First-principles data

When B11 AgTi in P4/nmm (uniaxial [110] strain of +2.4%, laterally clamped) is calculated with DFT-r2SCAN, the calculated band gap is 0.0 eV.
When BaCaZn in P4/mmm is calculated with r2SCAN+SOC, the calculated band gap is 0.0 eV.
When beta-WB in Cmcm (-2.4% uniaxial strain along [010]) is calculated with DFT-PBEsol, the calculated band gap is 0.0 eV. As measured, unstrained WB (β, orthorhombic Bf CrB-type, Cmcm) has a band gap of 0 eV (metallic, no gap).
When Cl2Cs2F4Pt in I4/mmm (-2% [001] uniaxial strain) is calculated with DFT-r2SCAN, the calculated band gap is 2.3 eV.
When BePbSb2 in I-42d (+1% biaxial strain in the (100) plane) is calculated with HSEsol, the calculated band gap is 0.0 eV.
We ran r2SCAN0 on ZnCdSSe in Cm and found that its calculated band gap is 3.1 eV. In the lab, Cd0.5Zn0.5S0.5Se0.5 (wurtzite, P63mc) shows a band gap of 2.45 eV (film, 300 K, optical transmission).
We ran DFT-HSE06 on AgPd2Sn2 in P3m1 and found that its calculated band gap is 0.0 eV.
When PdCo8 in I4/mmm (+3% biaxial strain in the (001) plane) is calculated with r2SCAN+rVV10, the calculated band gap is 0.0 eV.
We ran vdW-DF-cx on Ge4PbSn in Imm2 (+6.75% shear deformation between [010] and [100]) and found that its calculated band gap is 0.0 eV.
We ran DFT-HSE06 on In2O7Ti2 in C2/m (-3% (001) biaxial strain) and found that its calculated band gap is 4.9 eV.
We ran DFT-r2SCAN on Cs2O8PbS2 in R-3m and found that its calculated band gap is 4.9 eV.
When CuInPt2 in I4/mmm is calculated with HSE12s, the calculated band gap is 0.0 eV.